Simulation summary

| Crystal | Symmetry | Case | measured | Theory | Remark | Maximum zone-center phonon frequency (no LO-TO splitting) [cm-1] |
|---|---|---|---|---|---|---|
| Pb4S3Se | #6 | - | - | PET-OMAD-S (machine-learned potential) | doubtful; without LO-TO splitting | 101 |
| TaNbC2 | Pmm2 | - | - | PBEsol | without LO-TO splitting | 571 |
| Cd2SSe | #186 | - | - | SevenNet-l3i5 (machine-learned potential) | without LO-TO splitting | 265 |
| CuAlI4 | - | 2D form, +1% biaxial strain in its plane | - | PBE+D3(BJ) | without LO-TO splitting | 297 |
| NbMo | #65 | at 4 GPa | - | PBEsol | without LO-TO splitting | 262 |
| AuAl2Bi2 | #15 | - | - | MACE-MPA-0 (machine-learned potential) | without LO-TO splitting | 241 |
| PtCuAl | #216 | - | - | EAM (force field) | without LO-TO splitting | 262 |
| B3PAs2 | #44 | +1.6% biaxial strain in the (100) plane | - | GFN1-xTB (tight binding) | without LO-TO splitting | 716 |
| ScIn2YN4 | #12 | - | - | MACE-MPA-0 (machine-learned potential) | without LO-TO splitting | 496 |
| Nb2CN | R-3m | +0.8% uniaxial strain along [0001] | - | PBE | without LO-TO splitting | 670 |
| CoCu2Ag3In6 | P2/m | - | - | PET-OMat-S (machine-learned potential) | without LO-TO splitting | 210 |
| HgZn2SeTe2 | #156 | -2.4% biaxial strain in the (0001) plane | - | PBEsol | without LO-TO splitting | 218 |
| PbGe3 | #8 | - | - | MACE-MPA-0 (machine-learned potential) | without LO-TO splitting | 252 |
| InP | - | - | highest zone-centre phonon = 306.9 cm⁻¹ (zinc blende (B3), confocal micro-Raman) | PBEsol | without LO-TO splitting | 296 |
| ScNbO4 | #65 | - | - | PBEsol | without LO-TO splitting | 795 |
| PtIrSi2 | #31 | - | - | MACE-MPA-0 (machine-learned potential) | without LO-TO splitting | 407 |